First-principles data

1. CaLa2AlO (P4/mmm, no. 123): DFT (LDA) DOS near EF (about ±0.2 eV) 0.519 states/eV per atom
2. tetrataenite (NiFe), +1.5% uniaxial deformation along [100]: DFT-HSE06 DOS near EF (about ±0.2 eV) 0.274 states/eV per atom, electron spin polarization in an energy window around EF -19.69 %, largest local magnetic moment (spin contribution) 3.425 μ_B, energy relative to the unstrained structure 2.327 meV atom⁻¹, applied uniaxial stress (σ > 0 for tension) 3.970 GPa; vs experimental value: unstrained NiFe (alloy, Fm-3m): ordered moment 2.6 μB (for Fe, neutron diffuse scattering)
3. Zr3CoNi2Al3 (P-62m, no. 189): DFT (LDA) DOS near EF (about ±0.2 eV) 0.723 states/eV per atom
4. CaMn2As2 (P-3m1, no. 164): TM (remark: not the ground state) DOS near EF (about ±0.2 eV) 0.703 states/eV per atom, electron spin polarization in an energy window around EF -12.39 %, largest local magnetic moment (spin contribution) 2.689 μ_B
5. MnTeF (P3m1, no. 156): LDA (VWN) (remark: not the ground state) DOS near EF (about ±0.2 eV) 0.382 states/eV per atom, mean carrier speed at the Fermi energy 4.907 10⁵ m/s, electron spin polarization in an energy window around EF 45.05 %, largest local magnetic moment (spin contribution) 3.942 μ_B
6. NiPtAl2 (P4/mmm, no. 123), -0.8% uniaxial deformation along [001]: DFT-r2SCAN DOS near EF (about ±0.2 eV) 0.396 states/eV per atom, mean carrier speed at the Fermi energy 6.915 10⁵ m/s, energy relative to the unstrained structure 0.282 meV atom⁻¹, applied uniaxial stress (σ > 0 for tension) -0.682 GPa
7. Ti2AuB2 (Cmmm, no. 65): DFT-r2SCAN DOS near EF (about ±0.2 eV) 0.360 states/eV per atom, orientationally averaged unscreened plasma frequency 4.160 eV, bulk resistivity × MFP, directional mean 14.25 10⁻¹⁶ Ω m²
8. Sr3MgN (Pm-3m, no. 221): r2SCAN+D3(BJ) DOS near EF (about ±0.2 eV) 0.707 states/eV per atom
9. NbNiGe (P6_3mc, no. 186), in the ZrNiGe lattice: r2SCAN+rVV10 DOS near EF (about ±0.2 eV) 0.604 states/eV per atom
10. AgPtCu4 (F-43m, no. 216): TPSS DOS near EF (about ±0.2 eV) 0.401 states/eV per atom
11. TiP-type ZrAs (P63/mmc), +3.6% shear strain between [11-20] and [0001]: DFT-HSE06 DOS near EF (about ±0.2 eV) 0.256 states/eV per atom
12. Ti3ZnC (Pm-3m): DFT (LDA) DOS near EF (about ±0.2 eV) 0.641 states/eV per atom